Simulation summary

With HSE06 hybrid DFT, we obtain for Y-cesium tin triiodide a volume of 46.3 Å³/atom. Experimentally, it has a volume of 43.59 Å³/atom (300 K, diffraction).
With BEEF-vdW, we obtain for orthorhombic antimony selenide iodide (Pnma) a volume of 36.6 Å³/atom. Experimentally, it has a volume of 31.15 Å³/atom (diffraction).